## tetragonal Nb$_{6}$Ra$_{4}$O$_{13}$ (I4/mmm)
GGA-PBEsol results
modulus of rigidity (G): 78 GPa
Young's modulus: 200 GPa

## monoclinic V$_{4}$HfLu$_{3}$O$_{12}$ (P2$_{1}$/m)
r²SCAN results
modulus of rigidity (G): 81 GPa
Young's modulus: 214 GPa

## orthorhombic IrNiCa (Imma)
GGA-PBEsol results
modulus of rigidity (G): 65 GPa
Young's modulus: 169 GPa

## trigonal Mg$_{2}$GeSeBr$_{2}$Cl$_{2}$ (P3m1)
r²SCAN results
modulus of rigidity (G): 9 GPa
Young's modulus: 23 GPa

## Ti2AlN (P63/mmc)
r²SCAN results
modulus of rigidity (G): 130 GPa
Young's modulus: 311 GPa
measured: shear modulus 112 GPa (ultrasonic pulse echo), Young's modulus 285 GPa (211 MAX phase)

## rhombohedral HgSr$_{2}$Na$_{2}$Po$_{2}$Te (R-3m)
r2SCAN+rVV10 results
modulus of rigidity (G): 17 GPa
Young's modulus: 43 GPa

## triclinic HfCa$_{4}$N$_{4}$ (P-1)
r²SCAN results
modulus of rigidity (G): 45 GPa
Young's modulus: 115 GPa

## α-copper(II) nitrate
r2SCAN+U+rVV10 results
modulus of rigidity (G): 13 GPa
Young's modulus: 32 GPa

## Ti5ZnSb3 (P63/mcm)
GGA-PBEsol results
modulus of rigidity (G): 82 GPa
Young's modulus: 203 GPa

## monoclinic Mg$_{7}$Ge$_{9}$O$_{24}$ (P2)
r²SCAN results
modulus of rigidity (G): 66 GPa
Young's modulus: 167 GPa

## tetragonal NaKO (P4/nmm)
r²SCAN results
modulus of rigidity (G): 19 GPa
Young's modulus: 50 GPa

## tetragonal NiCuO$_{2}$ (I4$_{1}$/amd)
r²SCAN results
modulus of rigidity (G): 75 GPa
Young's modulus: 199 GPa

## InAlO3 (C2/m)
GGA-PBEsol results
modulus of rigidity (G): 66 GPa
Young's modulus: 173 GPa

## MoCr3Ge4 (R3)
GGA-PBEsol results
modulus of rigidity (G): 97 GPa
Young's modulus: 245 GPa

## La17ScZn17GeSi18 (Pmm2)
DFT-LDA results
modulus of rigidity (G): 64 GPa
Young's modulus: 154 GPa

## monoclinic ordered Ni$_{3}$Cd$_{0.5}$Zn$_{0.5}$B$_{2}$ (Cm)
r²SCAN results
modulus of rigidity (G): 81 GPa
Young's modulus: 214 GPa

## trigonal Co$_{11}$Fe (P-3m1)
r²SCAN results
modulus of rigidity (G): 97 GPa
Young's modulus: 252 GPa

## tetragonal Ag$_{2}$Os$_{2}$Hf$_{3}$ (I4/mmm)
GGA-PBEsol results
modulus of rigidity (G): 72 GPa
Young's modulus: 192 GPa

## trigonal CoFe$_{5}$ZrHfSc (P-3m1)
r²SCAN results
modulus of rigidity (G): 82 GPa
Young's modulus: 206 GPa

## triclinic CsSeS (P-1)
DFT-LDA results
modulus of rigidity (G): 7 GPa
Young's modulus: 20 GPa

## hexagonal HfCl$_{2}$ (hafnium dichloride) (P6$_{3}$/mmc)
r2SCAN+D4 results
modulus of rigidity (G): 24 GPa
Young's modulus: 59 GPa

## triclinic Ag$_{3}$Cl$_{2}$F$_{2}$ (P-1)
r²SCAN results
modulus of rigidity (G): 7 GPa
Young's modulus: 19 GPa

## trigonal SnAl$_{12}$Ba$_{5}$O$_{24}$ (P3)
r²SCAN results
modulus of rigidity (G): 40 GPa
Young's modulus: 103 GPa

## orthorhombic IrNiGe$_{2}$ (Pmn2$_{1}$)
r²SCAN results
modulus of rigidity (G): 86 GPa
Young's modulus: 220 GPa